With LDA, we obtain for rock-salt YSe a density of states within about 0.2 eV of the Fermi level of 0.478 states/eV per atom and a mean Fermi velocity of 8.695 10⁵ m/s.
Calculations on NaCl-type SnP with PBEsol+SOC yield a density of states within about 0.2 eV of the Fermi level of 0.321 states/eV per atom.
With SOGGA, we obtain for TiPdAu [I4mm] (-3% uniaxial strain along [110], other dimensions held) a density of states within about 0.2 eV of the Fermi level of 0.488 states/eV per atom, a mean Fermi velocity of 3.795 10⁵ m/s, an energy relative to the unstrained cell of 16.94 meV/atom and a uniaxial stress, positive in tension of -11.81 GPa.
With r²SCAN, we obtain for O3-NaNiO2 [R-3m] a density of states within about 0.2 eV of the Fermi level of 0.527 states/eV per atom, a mean Fermi velocity of 1.345 10⁵ m/s, a spin polarisation near the Fermi level of 100 % and a largest spin moment on one atom of 0.946 μB. Measurements on NaNiO2 (monoclinic Jahn-Teller distorted layered structure, C2/m) find an ordered moment of 1 μB (powder, for Ni, neutron diffraction).
With r2SCAN+rVV10, we obtain for NiTa2Se6 [C2/m] (0.5 GPa) a density of states within about 0.2 eV of the Fermi level of 0.164 states/eV per atom.
With LDA, we obtain for HBr [Fm-3m] a density of states within about 0.2 eV of the Fermi level of 0.297 states/eV per atom, a mean Fermi velocity of 3.818 10⁵ m/s and an energy relative to the Cmc21 structure of 964.9 meV/atom.
With vdW-DF3-opt2, we obtain for NiTe5 [Cmmm] (remark: doubtful) a density of states within about 0.2 eV of the Fermi level of 0.518 states/eV per atom.
With HSE, we obtain for Ti2SiMoC4 [P3m1] a density of states within about 0.2 eV of the Fermi level of 0.212 states/eV per atom.
With HSEsol, we obtain for B11 TiAu a density of states within about 0.2 eV of the Fermi level of 0.391 states/eV per atom and a mean Fermi velocity of 5.772 10⁵ m/s.
Calculations on BaSrMg2Si2 [P4mm] (uniaxial ε_[100] = -3.6%, ε⊥ = 0) with HSE yield a density of states within about 0.2 eV of the Fermi level of 0.043 states/eV per atom.
Calculations on BaAg4Sb2 [R-3m] with v2-sregTM yield a density of states within about 0.2 eV of the Fermi level of 0.160 states/eV per atom.
With PBEsol+SOC, we obtain for CrNiSn [F-43m] (remark: not the ground state) a density of states within about 0.2 eV of the Fermi level of 1.149 states/eV per atom, a largest spin moment on one atom of 2.266 μB and a largest orbital moment on one atom, in size of 0.026 μB.
Calculations on SrPd5 [F-43m] with HSE yield a density of states within about 0.2 eV of the Fermi level of 0.607 states/eV per atom, a shear modulus (Hill average) of 33.44 GPa, a Young's modulus (Hill average) of 91.02 GPa, an elastic constant C11 of 144.9 GPa, an elastic constant C12 of 91.12 GPa and an elastic constant C44 of 38.70 GPa.
Calculations on Fe3NiN4 [P-43m] with PBEsol+SOC yield a density of states within about 0.2 eV of the Fermi level of 0.607 states/eV per atom.
With r²SCAN, we obtain for Mg4IrAuIn2 [P-6m2] a density of states within about 0.2 eV of the Fermi level of 0.344 states/eV per atom, a shear modulus (Hill average) of 32.40 GPa, a Young's modulus (Hill average) of 85.90 GPa, an elastic constant C11 of 147.7 GPa, an elastic constant C12 of 95.87 GPa and an elastic constant C13 of 38.09 GPa.
Calculations on ZrRuMnAl [F-43m] (+1.6% uniaxial strain along [001], other dimensions held) with r²SCAN yield a density of states within about 0.2 eV of the Fermi level of 0.733 states/eV per atom, a mean Fermi velocity of 2.829 10⁵ m/s, a spin polarisation near the Fermi level of -28.53 % and a largest spin moment on one atom of 3.474 μB.
With GGA-PBEsol, we obtain for Y4Zn3In [R-3m] (biaxially strained by -2% in the (11-20) plane) a density of states within about 0.2 eV of the Fermi level of 0.968 states/eV per atom, an energy relative to the unstrained cell of 8.704 meV/atom and a mean in-plane stress, positive in tension of -2.959 GPa.
Calculations on Pt [R-3m] with HISS+SOC yield a density of states within about 0.2 eV of the Fermi level of 1.033 states/eV per atom and a mean Fermi velocity of 5.609 10⁵ m/s.
With r2SCAN+rVV10, we obtain for WCu8 [I4/mmm] a density of states within about 0.2 eV of the Fermi level of 0.435 states/eV per atom.
With HSE, we obtain for AuSnBi [I4mm] a density of states within about 0.2 eV of the Fermi level of 0.381 states/eV per atom.
With OFR2, we obtain for 1T-PdTe2 (+1.5% [0001]/[1-100] shear strain) a density of states within about 0.2 eV of the Fermi level of 0.493 states/eV per atom, a mean Fermi velocity of 6.128 10⁵ m/s, an energy relative to the unstrained cell of 0.361 meV/atom and a shear stress of 0.304 GPa.
With LDA, we obtain for Pt8Li [I4/mmm] a density of states within about 0.2 eV of the Fermi level of 0.994 states/eV per atom.
With mTASK, we obtain for CuAl8 [I4/mmm] a density of states within about 0.2 eV of the Fermi level of 0.280 states/eV per atom.
With GGA-PBEsol, we obtain for RuIr8 [I4/mmm] (-3% uniaxial strain along [100]) a density of states within about 0.2 eV of the Fermi level of 0.820 states/eV per atom, an energy relative to the unstrained cell of 27.66 meV/atom and a uniaxial stress, positive in tension of -21.92 GPa.
Calculations on PdCu2Al3 [P4/mmm] (under biaxial strain of +1.6% in the (001) plane, other dimensions fixed) with HSE yield a density of states within about 0.2 eV of the Fermi level of 0.181 states/eV per atom.
Calculations on AlSiSb [P-3m1] with r²SCAN yield a density of states within about 0.2 eV of the Fermi level of 0.035 states/eV per atom.
Calculations on MoPt [Pmma] (+1% uniaxial strain along [100]) with r²SCAN yield a density of states within about 0.2 eV of the Fermi level of 0.664 states/eV per atom, a mean Fermi velocity of 4.012 10⁵ m/s, an energy relative to the unstrained cell of 2.365 meV/atom and a uniaxial stress, positive in tension of 4.925 GPa.
Calculations on Zr2SiGe [Fm-3m] (12 GPa) with GGA-PBEsol yield a density of states within about 0.2 eV of the Fermi level of 1.264 states/eV per atom and a mean Fermi velocity of 3.554 10⁵ m/s.
Calculations on Hf2WCo3AlGe2 [Pm] (constrained to the Ti2WCo3AlGe2 lattice) with r²SCAN yield a density of states within about 0.2 eV of the Fermi level of 0.527 states/eV per atom.
With LDA, we obtain for In3BN2P2 [P3m1] (at 6 GPa) a density of states within about 0.2 eV of the Fermi level of 0.102 states/eV per atom.
With v2-sregTM, we obtain for Cu3AsS4 [I-42m] a density of states within about 0.2 eV of the Fermi level of 0.084 states/eV per atom.
Calculations on AgCu8 [P-31m] with LDA (remark: doubtful: the k-mesh, or the interpolation on it, may be too coarse) yield a density of states within about 0.2 eV of the Fermi level of 0.256 states/eV per atom.